- CuMnO2 (space group P-1), at 1.5 GPa: mBJ maximum local spin moment 3.552 μB [experiment: CuMnO2 (triclinic low-temperature crednerite (C-1 setting), P-1) at ambient pressure: ordered moment = 3.03 μB (for Mn, 4 K, neutron powder diffraction)]
- alpha-NaMnO2 (space group C2/m): DFT-PBEsol (remark: not the ground state) maximum local spin moment 3.593 μB [experiment: ordered moment = 2.92 μB (for Mn)]
- Cs2CoSe2 (space group Ibam): DFT-HSE06 (remark: not the ground state) maximum local spin moment 2.411 μB
- nickel tungstate (space group P2/c), -1.2% [001] uniaxial strain: DFT-r2SCAN maximum local spin moment 1.664 μB, energy relative to the unstrained structure 1.299 meV per atom, uniaxial normal stress (compression negative) -3.019 GPa [experiment: unstrained NiWO4 (P2/c): ordered moment = 2.25 μB (single crystal, for Ni, single-crystal neutron diffraction)]
- Co3Sn2S2 (space group R-3m), under biaxial strain of +1.5% in the (10-10) plane: DFT-PBE maximum local spin moment 0.392 μB, energy relative to the unstrained structure 3.476 meV per atom, average in-plane normal stress (+ tensile, − compressive) 2.517 GPa [experiment: unstrained Co3Sn2S2 (rhombohedral shandite, R-3m): ordered moment = 0.3 μB (for Co, earlier transport measurements as cited)]
- ZnNi3O4 (space group R-3m), under biaxial strain of +2% in the (0001) plane: PBEsol+U maximum local spin moment 1.709 μB
- Mg3NiO4 (space group Pm-3m): DFT (LDA) (remark: not the ground state; doubtful) maximum local spin moment 0.147 μB
- SrNi2Nb2O9 (space group Aea2): PBE+U maximum local spin moment 2.010 μB
- ordered W1.2Mo0.8Ni (space group P42/mnm): DFT-PBE maximum local spin moment 0.000 μB
- Cs4SrCo3F12 (space group P1): PBE+U maximum local spin moment 2.790 μB
- SrMn3Pt4O12 (space group Im-3): PBE+U maximum local spin moment 4.410 μB
- K3YNi2O6 (space group Pnnm): DFT-r2SCAN maximum local spin moment 1.790 μB
- Mn2AlO4 (space group Imma): HSEsol maximum local spin moment 3.902 μB
- Fe3Ni2In8 (space group I-42m): DFT-PBE maximum local spin moment 2.570 μB
- Mg2MnNi (space group P63cm): DFT-PBE maximum local spin moment 3.520 μB
- Na6Ti2MnF18 (space group P-3m1): PBE+U maximum local spin moment 2.990 μB
- LiVBr4 (space group I41md): DFT-r2SCAN maximum local spin moment 1.925 μB
- HfTiV2O8 (space group C222), fixed HfTiZr2O8 cell: vdW-DF-cx maximum local spin moment 1.046 μB
- CrFeBr6, 2D sheet, in-plane ε_xx = ε_yy = -1.6%: revPBE (remark: not the ground state) maximum local spin moment 3.792 μB
- Gd3FeTl10 (space group Pmmm): PBE+U maximum local spin moment 7.090 μB
- La2MnNiO6 (space group Fm-3m): DFT-PBEsol maximum local spin moment 2.882 μB [experiment: La2MnNiO6 (double perovskite): ordered moment = 3 μB (ceramic, for Mn, neutron diffraction)]
- nickel(II) oxide (space group R-3m), -1.5% [11-20] uniaxial strain: PBE+U maximum local spin moment 1.708 μB [experiment: unstrained NiO (rhombohedral, R-3m): ordered moment = 2 μB (for Ni, neutron diffraction)]
- manganese titanate-II: PBEsol+U maximum local spin moment 4.103 μB [experiment: ordered moment = 3.9 μB (for Mn, at 2 K, by neutron diffraction)]
- Sc5Cr2C7 (space group Cmmm): DFT-PBE maximum local spin moment 0.000 μB
- Ca4Fe2NiC5 (space group C2/m): DFT-PBE maximum local spin moment 1.720 μB
- melilite-type Na2ZnV2O7: PBE+U maximum local spin moment 0.000 μB
- MnSbSe2I (space group C2/m), ferromagnetic order: r²SCAN0 maximum local spin moment 4.567 μB
- Rb3KCr2O5 (space group C2/c): PBE+U maximum local spin moment 2.800 μB
- Cu3FeNi2O6 (space group C2/m): DFT-r2SCAN maximum local spin moment 3.960 μB
- gaspéite (nickel carbonate): DFT-PBE (remark: not the ground state) maximum local spin moment 1.610 μB [experiment: ordered moment = 1.9 μB (for Ni, at 4.5 K, by neutron diffraction, on a powder)]
- CdCl2-type cobalt(II) chloride (space group R-3m), +0.8% [11-20] uniaxial strain: vdW-DF-C09 maximum local spin moment 2.464 μB, energy relative to the unstrained structure -0.024 meV per atom, uniaxial normal stress (compression negative) -0.055 GPa [experiment: unstrained CoCl2 (rhombohedral, R-3m): ordered moment = 3.1 μB (for Co, neutron diffraction)]
- Sc2Mn3O8 (space group Cmce): PBE+U maximum local spin moment 3.830 μB